First-principles data

At the PBEsol+D3(BJ) level, NaSb (#194) (starting from the NiAs-type structure) (remark: doubtful: it includes the strain energy of another functional's geometry) shows a ΔHf of 0.21 eV atom⁻¹. In experiments on NaSb (P21/c), the formation enthalpy is -62.75 kJ/mol (298.15 K, National Bureau of Standards selected value).
At the PBEsol level, Y₂C₃ (#220) shows an average volume per atom of 13.5 Å³ per atom.
At the PBE level, Zn₃SSe₂ (#119) shows an average volume per atom of 22.4 Å³ per atom.
According to PBEsol, FeCoB (#46) has an average volume per atom of 8.5 Å³ per atom.